Simulation summary

According to HSE06@PBE, a sheet of MoSSe (P-3m1) (1-layer) (remark: doubtful) has an E<sub>vac</sub> − E<sub>CBM</sub> of 3.16 eV. Experimentally, MgO (Fm-3m) has an electron affinity of 0.85 eV. According to LAK, the (110) surface of MgO (Fm-3m) (13.5 Å film) has an E<sub>vac</sub> − E<sub>CBM</sub> of 2.44 eV. According to r2SCAN+rVV10, a (001) film of LiI (about 15 Å thick, with Ag for the outermost Li) has an E<sub>vac</sub> − E<sub>CBM</sub> of 3.86 eV. According to PBE0@PBE, the (110) surface of BaZnF4 (Cmc21) (8.0 Å film) has an E<sub>vac</sub> − E<sub>CBM</sub> of 0.85 eV. At the PBE+D3 level, a sheet of InTe (P63/mmc) (3 layers) shows an E<sub>vac</sub> − E<sub>CBM</sub> of 4.09 eV. At the PBE+D3(BJ) level, a sheet of ordered W<sub>0.5</sub>Mo<sub>0.5</sub>Te<sub>2</sub> (C2/m) (2 ML) shows an E<sub>vac</sub> − E<sub>CBM</sub> of 3.73 eV. At the PBE0@PBE level, a sheet of HfSSe (P-3m1) (1-layer) shows an E<sub>vac</sub> − E<sub>CBM</sub> of 4.30 eV. At the GGA-PBEsol level, the (010) surface of SnMg<sub>2</sub>O<sub>4</sub> (Pbam) (4.9 Å thick film) shows an E<sub>vac</sub> − E<sub>CBM</sub> of 3.29 eV. At the DFT-LDA level, the (0001) surface of InScO<sub>3</sub> (R-3) (14.5 Å thick film) shows an E<sub>vac</sub> − E<sub>CBM</sub> of 3.85 eV. At the r²SCAN level, a sheet of ordered In<sub>0.5</sub>Al<sub>0.25</sub>Ga<sub>0.25</sub>Se shows an E<sub>vac</sub> − E<sub>CBM</sub> of 3.74 eV. At the HSE level, the (11-20) surface of InGaAlAs3 (P3m1) (6.2 Å film) shows an E<sub>vac</sub> − E<sub>CBM</sub> of 4.52 eV. Experiment gives SiO2 (phase not stated) an electron affinity of 0.9 eV. According to HSE06@PBE, the (100) surface of SiO<sub>2</sub> (Pna2<sub>1</sub>) (10.2 Å thick film) has an E<sub>vac</sub> − E<sub>CBM</sub> of 4.03 eV. At the GGA-PBE level, the (110) surface of ZrGeTe4 (Cmc21) (11.5 Å film) shows an E<sub>vac</sub> − E<sub>CBM</sub> of 4.25 eV. At the r²SCAN level, the (11-20) surface of Li<sub>2</sub>Ba<sub>2</sub>CS (P-6m2) (8.3 Å thick film) shows an E<sub>vac</sub> − E<sub>CBM</sub> of 1.97 eV. According to GGA-PBE, a sheet of Sb<sub>3</sub>GaSe<sub>2</sub>Te<sub>4</sub> (remark: doubtful) has an E<sub>vac</sub> − E<sub>CBM</sub> of 4.60 eV. At the GGA-PBEsol level, the (001) surface of ordered Ge<sub>0.25</sub>Si<sub>0.75</sub> (P2/m) (20.3 Å thick hydrogen-passivated film) shows an E<sub>vac</sub> − E<sub>CBM</sub> of 3.84 eV. According to r2SCAN+D4, a 2D form of SSb2SeTe (R3m) (thickness 1 layer) (remark: doubtful) has an E<sub>vac</sub> − E<sub>CBM</sub> of 4.82 eV. According to DFT-LDA, a sheet of PbMgO<sub>2</sub> (P4mm) (1-layer) (remark: doubtful) has an E<sub>vac</sub> − E<sub>CBM</sub> of 1.50 eV. At the r²SCAN level, the (001) surface of ordered Sn<sub>0.25</sub>Si<sub>0.75</sub> (Cmcm) (4.0 Å thick hydrogen-passivated film) shows an E<sub>vac</sub> − E<sub>CBM</sub> of 2.90 eV. According to DFT-LDA, the (11-20) surface of ordered Sn<sub>0.8</sub>Ge<sub>0.2</sub>Se<sub>0.2</sub>Te<sub>0.8</sub> (R3m) (4.4 Å thick film) has an E<sub>vac</sub> − E<sub>CBM</sub> of 4.15 eV. At the GGA-PBEsol level, the (10-10) surface of MgSr<sub>2</sub>H<sub>6</sub> (P-3m1) (18.7 Å thick film) shows an E<sub>vac</sub> − E<sub>CBM</sub> of 1.16 eV. According to PW91, the (110) surface of ordered Ge<sub>0.5</sub>Si<sub>0.5</sub>O<sub>2</sub> (C222<sub>1</sub>) (5.0 Å thick film) has an E<sub>vac</sub> − E<sub>CBM</sub> of 3.75 eV. At the r²SCAN level, the (010) surface of ordered AlP<sub>0.75</sub>As<sub>0.25</sub> (Cm) (9.8 Å thick film) shows an E<sub>vac</sub> − E<sub>CBM</sub> of 4.54 eV. According to optB88-vdW, the (11-20) surface of Pb2SSe (R-3m) (8.6 Å film) has an E<sub>vac</sub> − E<sub>CBM</sub> of 3.53 eV. According to HSE06@PBE, a sheet of SnPb<sub>3</sub>O<sub>4</sub> (Pmm2) (1-layer) (remark: doubtful) has an E<sub>vac</sub> − E<sub>CBM</sub> of 2.29 eV. According to GGA-PBE, the (11-20) surface of ordered LiTa<sub>0.5</sub>Nb<sub>0.5</sub>O<sub>3</sub> (R-3) (7.8 Å thick film) has an E<sub>vac</sub> − E<sub>CBM</sub> of 4.20 eV. According to GGA-PBE, the (100) surface of KLaTi2O6 (I-42m) (11.1 Å film) has an E<sub>vac</sub> − E<sub>CBM</sub> of 3.56 eV. According to rev-vdW-DF2, a sheet of GeBi<sub>2</sub>Te<sub>4</sub> (R3m) (1-layer) (remark: doubtful) has an E<sub>vac</sub> − E<sub>CBM</sub> of 5.03 eV. In the lab, SnS2 (2H polytype, hexagonal layered, P-3m1) shows an electron affinity of 4.16 eV (single crystal, (001) face, 300 K, IPES and XPS secondary electron cut-off). According to HSE06@PBE, the (001) surface of SnS<sub>2</sub> (Fd-3m) (10.6 Å thick film) has an E<sub>vac</sub> − E<sub>CBM</sub> of 4.91 eV. At the PBE+D3(BJ) level, a sheet of In2GaSe2S (Cm) (1 layer) (remark: doubtful) shows an E<sub>vac</sub> − E<sub>CBM</sub> of 4.21 eV. At the HSE06+D3(BJ) level, a sheet of ordered AlSe<sub>0.5</sub>S<sub>0.5</sub> (R3m) (2 ML) (remark: doubtful) shows an E<sub>vac</sub> − E<sub>CBM</sub> of 3.83 eV. At the HSE level, the (110) surface of ordered K<sub>0.5</sub>Na<sub>0.5</sub>LiTe (Pmma) (9.3 Å thick film) shows an E<sub>vac</sub> − E<sub>CBM</sub> of 1.98 eV.